| formula | space group | system | theory | remark | result | experimental value |
|---|---|---|---|---|---|---|
| BiISr2 | I41/amd, no. 141 | - | r²SCAN+rVV10 | - | bulk modulus K 26 GPa | - |
| Cs2TeO4 | Pnma | - | PBE0 | - | net magnetization 0.0 Bohr magnetons per atom | - |
| Co2ScSi2Ti (011) surface | P21/c, no. 14 | - | DFT-r2SCAN | - | surface energy 1.8 J/m² | - |
| Cs4F9NaO3SnW | P21/m, no. 11 | - | DFT-r2SCAN | - | average volume per atom 18 Å³/atom | - |
| FLa4N3 | Cmmm, no. 65 | - | DFT-r2SCAN | - | net magnetization 0.0 Bohr magnetons per atom | - |
| K2S5Sc4 | P-3m1, no. 164 | - | r²SCAN+rVV10 | - | elastic shear modulus 12 GPa; Young's modulus of elasticity 34 GPa | - |
| gamma-AlTi | - | - | DFT-r2SCAN | the magnetic order is undecided | net magnetization 0.0 Bohr magnetons per atom | - |
| HfZr7Si10Se2 | Amm2 | - | DFT-r2SCAN | - | average volume per atom 18 Å³/atom | - |
| ordered Cd0.5Zn0.5P2 | P21/c, no. 14 | - | DFT-r2SCAN | - | formation enthalpy -0.3 eV per atom | - |
| OTi4Zn2 | Fd-3m, no. 227 | - | DFT-r2SCAN | - | elongation of the equilibrium morphology 1; flatness of the Wulff construction 1; ⟨γ⟩_Wulff 1.93 J/m²; formation energy of a 5 nm nanoparticle -0.766 eV per atom; degree of sphericity of the equilibrium crystal habit 0.98 | - |
| BaSrAlTaO6 | F-43m | - | DFT-r2SCAN | - | calculated band gap E_g 4.2 eV | - |
| Gd2RhAg | P4/mmm | - | DFT-r2SCAN | - | bulk modulus K 84 GPa | - |
| HfPt5Al | P4/mmm | - | DFT-r2SCAN | - | average volume per atom 16 Å³/atom | - |
| SiSr | I41/acd, no. 142 | - | DFT-r2SCAN | - | formation enthalpy -0.4 eV per atom | SiSr (Cmcm): formation enthalpy -103.4 kJ/mol (powder, 298 K, Knudsen effusion mass spectrometry and weight loss) |
| N6Ti9Zn8 | P-3, no. 147 | spin polarization neglected | DFT-r2SCAN | - | formation enthalpy -1.1 eV per atom | - |
| ZnCo2O4 | Fd-3m | - | r²SCAN+U | - | ρ 6.25 g/cm³; formation energy with respect to competing phases -47 meV/atom | - |